Simulation summary

BiI2Br [C2/m] was studied in HSE06 hybrid DFT, where its computed minimum direct band gap equals 2.21 eV. Within HSE06 hybrid DFT, orthorhombic CuTlTe [Pnma] is found to have a computed minimum direct band gap of 1.34 eV. orthorhombic TiLi2TeO6 [Pnn2] was studied in HSE06 hybrid DFT, where its computed minimum direct band gap equals 4.23 eV and its computed band-gap energy (incl. SOC) equals 4.23 eV. Measurements on it find a band gap of 3.67 eV. cubic Sr3KSiCl3 [Pm-3m] was studied in HSE06 hybrid DFT, where its computed minimum direct band gap equals 0.60 eV. Within HSE06 hybrid DFT, tetragonal AgNaF4 [I4/mcm] is found to have a computed minimum direct band gap of 3.79 eV, a D_calc of 4.14 g/cm3 and an energy relative to competing phases of -105 meV/atom. As measured, AgNaF4 (I4/mcm) has a density of 4.23 g/cm³ (KBrF4 type, powder, X-ray density). rhombohedral barium cyanate [R-3] was studied in HSE06 hybrid DFT, where its computed minimum direct band gap equals 6.05 eV. Within r2SCAN meta-GGA, MgGa2Te2Se2 [P1] is found to have a computed minimum direct band gap of 2.07 eV. Within HSE06 hybrid DFT, HfO2 [P42/nmc] is found to have a computed minimum direct band gap of 6.45 eV. Measurements on HfO2 (monoclinic, P21/c) find a smallest direct gap of 5.61 eV (powder, 300 K, diffuse reflectance). tetragonal AuCsIBr2 [I4/mmm] was studied in HSE06 hybrid DFT, where its computed minimum direct band gap equals 0.97 eV. monoclinic NbSnCuS5 [P21/m] was studied in HSE06 hybrid DFT, where its computed minimum direct band gap equals 0.91 eV. hexagonal Li4BH4I3 [P63mc] was studied in r2SCAN meta-GGA, where its computed minimum direct band gap equals 5.37 eV. Within HSE06 hybrid DFT, NaMgF3 [Pnma] is found to have a computed minimum direct band gap of 9.51 eV. Within r2SCAN+rVV10, tetragonal CdNa2Se2 [I-42d] is found to have a computed minimum direct band gap of 1.84 eV. Within HSE06 hybrid DFT, monoclinic cesium metagermanate [C2/m] is found to have a computed minimum direct band gap of 5.26 eV. Within HSE06 hybrid DFT, tetragonal Sn2CsCl5 [I4/mcm] is found to have a computed minimum direct band gap of 3.93 eV. Within HSE06+D3, SbAsO4 [P21/m] is found to have a computed minimum direct band gap of 4.98 eV, a D_calc of 4.96 g/cm3 and an energy relative to competing phases of 16 meV/atom. hexagonal CsLiN2H4 [P6222] was studied in HSE06 hybrid DFT, where its computed minimum direct band gap equals 3.86 eV. Within HSE06 hybrid DFT, monoclinic Zn4LiP3 [Cm] is found to have a computed minimum direct band gap of 1.72 eV. Within HSE06 hybrid DFT, trigonal lead metaniobate [P-31m] is found to have a computed minimum direct band gap of 3.81 eV, a D_calc of 6.22 g/cm3 and an energy relative to competing phases of 9 meV/atom. Measurements on PbNb2O6 (phase not stated) find a density of 6.6 g/cm³ (298 K). ferroelectric lithium niobate [R3c] was studied in HSE06 hybrid DFT, where its computed minimum direct band gap equals 4.99 eV. Measurements on it find a smallest direct gap of 4.0 eV (single crystal, 298 K, direct transition). Within HSE06 hybrid DFT, monoclinic niobium(V) oxide [P2/m] is found to have a computed minimum direct band gap of 3.68 eV and a D_calc of 5.20 g/cm3. Experiment gives Nb2O5 (orthorhombic, Pbam) a band gap of 3.5 eV. Experiment gives Nb2O5 (phase not stated) a density of 4.5 g/cm³. Cs2UO4 [I4/mmm] was studied in HSE06 hybrid DFT, where its computed minimum direct band gap equals 3.80 eV. tetragonal ZnMg3O4 [I4/mmm] was studied in r2SCAN meta-GGA, where its computed minimum direct band gap equals 4.50 eV. rhombohedral ScH6P3O6 [R-3] was studied in HSE06 hybrid DFT, where its computed minimum direct band gap equals 7.20 eV. Within r2SCANh, LiAlSi2S6 [C222] is found to have a computed minimum direct band gap of 4.26 eV and a D_calc of 2.25 g/cm3. PbSiTeO6 [P312] was studied in HSE06 hybrid DFT, where its computed minimum direct band gap equals 4.23 eV, its computed band-gap energy (incl. SOC) equals 3.87 eV, its D_calc equals 6.47 g/cm3 and its energy relative to competing phases equals 21 meV/atom. rhombohedral GaSrCl3 [R3c] was studied in HSE06 hybrid DFT, where its computed minimum direct band gap equals 4.95 eV. Within HSE06 hybrid DFT, monoclinic DyScB2O6 [C2] (remark: 4f levels left out) is found to have a computed minimum direct band gap of 6.66 eV. Within HSE06 hybrid DFT, monoclinic Hg4SiS6 [Cc] is found to have a computed minimum direct band gap of 1.34 eV, a computed band-gap energy (incl. SOC) of 1.30 eV, a D_calc of 6.41 g/cm3 and an energy relative to competing phases of 11 meV/atom. In the lab, it shows a density of 6.67 g/cm³ (monoclinic). Within HSE06 hybrid DFT, hexagonal ammonia [P63/mmc] is found to have a computed minimum direct band gap of 4.23 eV. Ag2PbMgSe4 [I-4] was studied in HSE06 hybrid DFT, where its computed minimum direct band gap equals 0.49 eV. Within HSE06 hybrid DFT, Mg2ZnBN3 [R3m] is found to have a computed minimum direct band gap of 2.13 eV.